Compound & Symmetry & Method & V/N [A^3/atom] & measured \\
\hline
B2 CuY & - & PBE & 21 & - \\
GeSb$_4$SnTe$_8$ & #10 & rev-vdW-DF2 & 32 & - \\
cubic NZr & - & rev-vdW-DF2 & 12 & volume = 11.99 Å³/atom (diffraction) \\
Co$_{16}$MoNbTi$_6$ & #121 & PBEsol & 12 & - \\